Calculations on Nb₃MoS₈ (R3m) with TPSS (remark: doubtful: it includes the strain energy of another functional's geometry) yield a formation energy of -0.95 eV/atom. Calculations on MgB₂ZrO₆ (R3̄) with PBEsol yield a hole mass (harmonic mean over directions) of 2.181 m_e. Calculations on ordered GaTe₀.₅Se₀.₅ (P3m1) (under 6 GPa pressure) with PBE+D3(BJ) yield a volume of 23.8 Å³/atom. Calculations on In2GaAlSb4 (P3m1) (+2.4% biaxial strain in the (0001) plane) with r2SCAN (remark: without LO-TO splitting) yield a highest zone-center phonon frequency of 306 cm-1. Calculations on LiIn₂Sn (Fm3̄m) with MACE-MPA-0 (machine-learned potential) yield a lowest optical phonon at the zone centre (negative if imaginary) of 76.19 cm⁻¹. When CoFe (Pm-3m) is measured, the volume is 11.66 Å³/atom (diffraction). Calculations on CoFe (Pm-3m) with PBE yield a volume of 11.6 Å³/atom. Calculations on an isolated sheet of WSeTe with LDA (remark: doubtful: it includes the strain energy of another functional's geometry) yield a formation energy of -0.23 eV/atom. Calculations on InGaAlP₃ (Cm) (-0.75% isotropic strain within the (100) plane) with GFN1-xTB (tight binding) yield a volume of 22.9 Å³/atom. Measurements on BaYMn2O5 (P4/nmm) find an ordered moment of 2.91 μB (for Mn, powder neutron diffraction). Calculations on BaYMn₂O₅ (P4/mmm) (ferromagnetic) with PBEsol yield a density of states within about 0.2 eV of the Fermi level of 0.288 states/eV per atom, a spin polarisation near the Fermi level of 9.03 % and a largest spin moment on one atom of 3.546 μB. Calculations on D022 TaGa₃ (+2% isotropic strain within the (001) plane) with PBEsol yield a strain normal to the (001) plane of -1.045 %. With LDA, we obtain for ordered MgGe₀.₅Si₀.₅N₂ (Pc) ([100] axis strained uniaxially by -1%) a volume of 10.9 Å³/atom. With PBE+D3(BJ), we obtain for NbWS3Te (Pm) a volume of 19.5 Å³/atom. With PET-OMat-S (machine-learned potential), we obtain for TiIrCoAl (Pmmm) a formation energy of -0.73 eV/atom. Calculations on K₂AgAlCl₆ (Fm3̄m) (under biaxial strain of +1.6% in the (001) plane, other dimensions fixed) with PBE yield an energy relative to the unstrained cell of 2.437 meV/atom and a mean in-plane stress, positive in tension of 0.876 GPa. With MACE-MPA-0+D3(BJ) (machine-learned potential), we obtain for ordered Ba₀.₅Sr₀.₅Hf₀.₅Ti₀.₅O₃ (Pmmm) (-3% uniaxial deformation along [001], cell otherwise fixed) an energy relative to the unstrained cell of 12.63 meV/atom and a uniaxial stress, positive in tension of -10.49 GPa. As measured, AlGaO3 (alloy, R-3c) has a band gap of 6.45 eV (film, XPS energy-loss onset). Calculations on AlGaO3 (R3c) with PBEsol yield a calculated smallest direct gap of 3.992 eV.